First-principles data

LDA gives orthorhombic CuTlO [Pmmm] a ρ of 8.953 g/cm3, a mean NN distance of 2.086 Å, an a-axis length of 3.526 Å, a b-axis length of 3.828 Å, a c-axis lattice parameter of 3.902 Å and an average nearest-neighbor distance at the 2-coordinate Tl site of 2.733 Å.

GGA-PBE gives monoclinic ordered Ta$_{1.5}$Nb$_{0.5}$S$_{5}$ [Pm] a ρ of 4.569 g/cm3, a mean NN distance of 2.368 Å, an a-axis length of 4.859 Å, a b-axis length of 4.761 Å, a c-axis lattice parameter of 15.03 Å and a lattice angle β of the conventional cell of 90.01 deg.

GGA-PBEsol predicts that cubic WCs$_{2}$I$_{6}$ [Fm$\bar{3}$m] has a ρ of 5.668 g/cm3, a mean NN distance of 3.005 Å, an a-axis length of 11.24 Å and an average nearest-neighbor distance at the 6-coordinate W site of 2.728 Å. As measured, WCs2I6 (Fm-3m) has a = 11.424 Å (single crystal, 296 K, single-crystal X-ray diffraction).

GGA-PBE gives trigonal ZrSi$_{5}$C$_{6}$ [P31m] a ρ of 3.708 g/cm3, a mean NN distance of 1.906 Å, an a-axis length of 5.559 Å, a c-axis lattice parameter of 5.083 Å and an average nearest-neighbor distance at the 4-coordinate Zr site of 2.214 Å.

GGA-PBE predicts that tetragonal Al$_{2}$RhCo [P4/mmm] has a ρ of 7.114 g/cm3, a mean NN distance of 2.517 Å, an a-axis length of 2.939 Å, a c-axis lattice parameter of 5.831 Å and an average nearest-neighbor distance at the 8-coordinate Rh site of 2.583 Å.

GGA-PBEsol predicts that In2O [Pn-3m] has a ρ of 6.418 g/cm3, a mean NN distance of 2.177 Å, an a-axis length of 5.028 Å and an average nearest-neighbor distance at the 2-coordinate In site of 2.177 Å. Experimentally, In2O (phase not stated) has a density of 6.99 g/cm³.

GGA-PBE predicts that half-Heusler FeVSb has a ρ of 7.819 g/cm3, a mean NN distance of 2.507 Å, an a-axis length of 5.790 Å and an average nearest-neighbor distance at the 4-coordinate V site of 2.507 Å. When it is measured, a = 5.826 Å (polycrystal, 300 K, powder XRD).

r²SCAN gives SiGe9 [Imm2] a ρ of 5.029 g/cm3, a mean NN distance of 2.434 Å, an a-axis length of 3.996 Å, a b-axis length of 19.96 Å, a c-axis lattice parameter of 5.644 Å and an average nearest-neighbor distance at the 4-coordinate Si site of 2.411 Å.

GGA-PBE gives Ag3Mo [Fm-3m] (remark: not the ground state) a ρ of 10.09 g/cm3, a mean NN distance of 2.820 Å, an a-axis length of 6.512 Å and an average nearest-neighbor distance at the 8-coordinate Ag site of 2.820 Å.

GGA-PBEsol gives tetragonal AlGa$_{2}$N$_{3}$ [I$\bar{4}$m2] a ρ of 5.215 g/cm3, a mean NN distance of 1.921 Å, an a-axis length of 3.155 Å, a c-axis lattice parameter of 13.34 Å and an average nearest-neighbor distance at the 4-coordinate N site of 1.930 Å.

GGA-PBEsol gives trigonal OsPbPAs [P3m1] a ρ of 8.859 g/cm3, a mean NN distance of 2.419 Å, an a-axis length of 3.660 Å, a c-axis lattice parameter of 8.132 Å and an average nearest-neighbor distance at the 4-coordinate Os site of 2.255 Å.

rev-vdW-DF2 predicts that clausthalite (PbSe) has a ρ of 8.095 g/cm3, a mean NN distance of 3.085 Å, an a-axis length of 6.169 Å and a shortest Pb–X distance (X any atom) of 3.085 Å. In the lab, it shows a density of 8.269 g/cm³ (clausthalite, X-ray) and a = 6.14 Å (rock salt, 298 K).

rev-vdW-DF2 gives monoclinic ordered GeSe$_{0.75}$S$_{0.25}$ [Pc] a ρ of 5.079 g/cm3, a mean NN distance of 2.543 Å, an a-axis length of 5.830 Å, a b-axis length of 10.87 Å, a c-axis lattice parameter of 5.827 Å and a lattice angle β of the conventional cell of 97.67 deg.

GGA-PBE predicts that trigonal Zn$_{2}$Cd$_{2}$S$_{3}$Se [P3m1] has a ρ of 4.619 g/cm3, a mean NN distance of 2.446 Å, an a-axis length of 4.046 Å, a c-axis lattice parameter of 13.46 Å and an average nearest-neighbor distance at the 4-coordinate Cd site of 2.564 Å.

GGA-PBEsol predicts that tetragonal ZnNi has a ρ of 8.947 g/cm3, a mean NN distance of 2.484 Å, an a-axis length of 2.672 Å, a c-axis lattice parameter of 3.226 Å and an average nearest-neighbor distance at the 8-coordinate Zn site of 2.484 Å. In experiments on it, a = 2.751, c = 3.211 Å (tetragonal).

PBE+D3(BJ) predicts that rhombohedral GaNaSSe [R3m] has a ρ of 3.600 g/cm3, a mean NN distance of 2.606 Å, an a-axis length of 3.555 Å, a c-axis lattice parameter of 25.76 Å and an average nearest-neighbor distance at the 4-coordinate Na site of 2.882 Å.